When Mo2 Re2 S1 Se7 [Cm, No. 8] is calculated with r²SCAN+rVV10, the DOS within ~0.4 eV of EF is 0.178 states/eV per atom.

When Ag1 Ca4 Mg3 Sr4 [P1, No. 1] (external pressure of 2 GPa) is calculated with PBEsol (remark: doubtful: the cells may differ in a second way, such as a distortion that only some of them made, so their differences needn't come from the stated change), the DOS within ~0.4 eV of EF is 0.953 states/eV per atom.

When Fe3 O7 P1 [R3m, No. 160] (at the lattice parameters of Ni₃PO₇) is calculated with PBEsol, the DOS within ~0.4 eV of EF is 0.861 states/eV per atom, the DOS spin polarization near EF is -39.11 % and the largest local spin magnetic moment μ_spin is 2.168 μB. Experimentally, Fe3 O7 P1 (R3m) has an ordered moment of 4.14 μB (for Fe, at 4.5 K, by neutron diffraction, on a powder).

We ran r2SCAN on Ba1 Fe1 La1 Mg2 [P4/mmm, No. 123] (ordered, space group Pmmm) and found that its DOS within ~0.4 eV of EF is 0.818 states/eV per atom and its total energy with respect to the P4/mmm-ordered phase is 0.002 meV atom⁻¹.

We ran r2SCAN on Al2 N2 Ta1 Ti3 [P-3m1, No. 164] (uniaxial strain ∥ [11-20]: -1.5%, transverse dimensions constant) and found that its DOS within ~0.4 eV of EF is 0.359 states/eV per atom, its strain-induced change in total energy is 3.514 meV atom⁻¹ and its uniaxial stress σ (positive in tension) is -5.507 GPa.

We ran SCAN+rVV10 on Ba3Ag3Cd2InGe6 [F222] and found that its DOS within ~0.4 eV of EF is 0.257 states/eV per atom.

We ran LDA on Al1 Ir1 O4 [I4₁md, No. 109] and found that its DOS within ~0.4 eV of EF is 0.334 states/eV per atom.

We ran PBEsol on Al9 Cu4 Ni2 [P-3m1, No. 164] (external pressure of 15 GPa) and found that its DOS within ~0.4 eV of EF is 0.214 states/eV per atom.

We ran PBEsol on Fe3 S1 Se3 [R-3m, No. 166] (remark: doubtful) and found that its DOS within ~0.4 eV of EF is 1.039 states/eV per atom, its DOS spin polarization near EF is -2.01 %, its GH is 23.11 GPa, its aggregate Young's modulus Y (VRH) is 63.37 GPa, its elastic constant C11 is 119.1 GPa and its elastic constant C12 is 44.25 GPa.

When Cr1 Mo2 N4 Ru1 [P3m1, No. 156] (P3m1 ordered phase, 9% dissimilar pairs) is calculated with optB86b-vdW, the DOS within ~0.4 eV of EF is 0.654 states/eV per atom.

When Cu4 Ge1 Si1 Ti3 [P-6, No. 174] is calculated with PBEsol, the DOS within ~0.4 eV of EF is 0.527 states/eV per atom.

When C₁₄H₄Te₁₂ [P-1, No. 2] (external pressure of 3 GPa) is calculated with r²SCAN+D3(BJ), the DOS within ~0.4 eV of EF is 0.095 states/eV per atom.

When Ni3 O4 Sr1 [Pm-3n, No. 223] (at the lattice parameters of CaNi₃O₄) is calculated with OFR2, the DOS within ~0.4 eV of EF is 0.345 states/eV per atom and the largest local spin magnetic moment μ_spin is 0.000 μB.

We ran PBEsol on ZrTa2Fe3 [P4/mmm] (spins ferromagnetic) and found that its DOS within ~0.4 eV of EF is 0.817 states/eV per atom, its DOS spin polarization near EF is 46.09 % and its largest local spin magnetic moment μ_spin is 0.890 μB.

We ran MS-PBEl on Mo3 S2 Sn1 Te6 [P3m1, No. 156] and found that its DOS within ~0.4 eV of EF is 0.248 states/eV per atom.

When Ni1 Pd4 [R-3m, No. 166] (spin-polarized, FM) is calculated with PBEsol, the DOS within ~0.4 eV of EF is 1.553 states/eV per atom, the DOS spin polarization near EF is -30.25 % and the largest local spin magnetic moment μ_spin is 0.874 μB.